In the lab, bulk TeO2 (alpha-TeO2 (paratellurite), P41212) shows a smallest direct gap of 3.79 eV (powder, diffuse reflectance spectroscopy). Calculations on a (100)-oriented γ-TeO₂ surface (P2₁2₁2₁) (6.4 Å thick) with DFT-HSE06 yield a theoretical minimum vertical band gap of 3.764 eV.

Calculations on a (100)-oriented Hg₄ZnSe₂Te₃ surface (Imm2) (4.4 Å thick) with DFT-HSE06 yield a theoretical minimum vertical band gap of 1.740 eV.